Simulation summary

Measurements on MgGeO3 (C2/c) find a = 9.59, b = 8.923, c = 5.155 Å (high clinopyroxene, 40 K, X-ray powder diffraction, on the paper's own axes). r2SCAN meta-GGA predicts that clinopyroxene magnesium metagermanate has a lattice constant a of 9.603 Å, a unit-cell parameter b of 8.931 Å and a unit-cell parameter c of 5.163 Å.
WC gives SnGaIr2Ba in P4/nmm an electronic density of states near the Fermi level (within about 0.2 eV) of 0.432 states/eV per atom.
In experiments on Ba2BiTaO6 (R-3), the band gap is 3.2 eV (film, 40 nm, optical absorption). HSE06 hybrid DFT predicts that Ir substituting for Bi in rhombohedral double perovskite Ba2BiTaO6 (1 in 4) has a calculated largest energy gap near the Fermi level of 2.680 eV and a calculated electronic gap between occupied and empty levels of 2.680 eV.
DD-PBE0 predicts that a Se_Br center in ZrSnBr6 in R-3 (1-in-24 replacement) (remark: doubtful) has a calculated largest energy gap near the Fermi level of 1.412 eV.
MS-PBEl predicts that a (100) slab of Pd6Pt2V in Fmmm (slab thickness = 5.8 Å) has an electronic density of states near the Fermi level (within about 0.2 eV) of 0.984 states/eV per atom.
PET-OMat-S (machine-learned potential) gives a (010) slab of Al2Sr3Ge2 in Immm (slab thickness = 4.8 Å) a surface energy per unit area of 0.54 J/m2.
DFT (PBEsol) gives a La_Ba center in barium silicide in R-3m (1-in-8 replacement) (remark: doubtful) an electronic density of states near the Fermi level (within about 0.4 eV) of 0.339 states/eV per atom.
DFT (PBEsol) gives Cd4MgSe5 in I-4 an elastic Debye temperature θD of 189.6 K.
AM05 predicts that a Pd_Sn center in A15 SnV3 (1-in-8 replacement) has an electronic density of states near the Fermi level (within about 0.4 eV) of 1.318 states/eV per atom.
DFT (PBEsol) predicts that a Sn_Ir center in IrYAsO in P4/nmm (1-in-8 replacement) has an electronic density of states near the Fermi level (within about 0.4 eV) of 0.278 states/eV per atom.
SG4 gives a Sn_Sb center in Ga5PAs3Sb in Cm (1-in-5 replacement) (remark: doubtful: it includes the strain energy of another functional's geometry) a substitutional energy of 0.62 eV.
PBEsol+SOC predicts that a H_i^{×} center in neptunium diboride in P6/mmm (calculated in a cell of 24 atoms) has an electronic density of states near the Fermi level (within about 0.4 eV) of 0.998 states/eV per atom, a total magnetic moment per cell of 1.376 Bohr magnetons, a largest local magnetic moment (spin contribution) of 1.661 Bohr magnetons and a max. abs. orbital moment on a single atom of 0.962 Bohr magnetons.
AM05 predicts that Sn2InPd3 in Cmcm has a calculated bandgap energy of 0.00 eV.
HISS gives a (11-20) slab of InZnPS in R3m (slab thickness = 12.0 Å) (remark: doubtful: it includes the strain energy of another functional's geometry) a surface energy per unit area of 0.58 J/m2.
r2SCAN meta-GGA predicts that a (11-20) slab of Si4C in R-3m (slab thickness = 3.5 Å) has an average nearest-neighbour interatomic distance of 1.984 Å, a height difference between the highest and lowest nuclei in the film of 2.937 Å and a min. internuclear distance of 1.782 Å.
r2SCAN meta-GGA gives a Lu_In center in rhombohedral diindium trioxide (1-in-12 replacement) a lattice constant a of 5.529 Å, a unit-cell parameter c of 14.63 Å, an average distance from the dopant site to its 6 nearest neighbors of 2.234 Å and a per-atom volume change ΔV/V0 of 0.646 %.
r2SCAN meta-GGA gives an Ag_Rh center in Sn4PdRhCa2 in Amm2 (1-in-4 replacement) an electronic density of states near the Fermi level (within about 0.4 eV) of 0.352 states/eV per atom.
rev-vdW-DF2 predicts that a (100) slab of Cu2HfSi2 in I4/mmm (slab thickness = 7.4 Å) has a work function Φ of 4.86 eV.
r2SCAN meta-GGA predicts that Ca substituting for Te in Te in P3121 (3.7% Ca) (remark: doubtful: the k-mesh, or the interpolation on it, may be too coarse) has a lattice constant a of 4.608 Å, a unit-cell parameter c of 5.248 Å, an average distance from the dopant site to its 2 nearest neighbors of 3.173 Å and a per-atom volume change ΔV/V0 of -10.72 %.
WC gives a C_O center (2-fold site) in V5Ba5O14 in P-3m1 (1-in-14 replacement) (remark: doubtful: it includes the strain energy of another functional's geometry) a substitutional energy of 6.27 eV.
DFT (PBEsol) gives a (100) slab of Ga3VNb4 in I4/mcm (slab thickness = 10.1 Å) an electronic density of states near the Fermi level (within about 0.2 eV) of 0.994 states/eV per atom.
r2SCAN meta-GGA gives AlCo2SiGe2 in P-4m2 a mean atomic volume of 13.9 Å³ per atom.
As measured, Hf3AlN (phase not stated) has a bulk modulus of 149 GPa (ceramic). PET-OMAD-S (machine-learned potential) gives Hf3AlN in Cmcm a bulk modulus K of 140 GPa.
r2SCAN meta-GGA predicts that a V_Ag^{×} center in Al5GaAg in P4/mmm (calculated in a cell of 28 atoms) has an average nearest-neighbor outward relaxation at the defect site of -0.084 Å and a maximum displacement of a host atom from its unrelaxed position of 0.091 Å.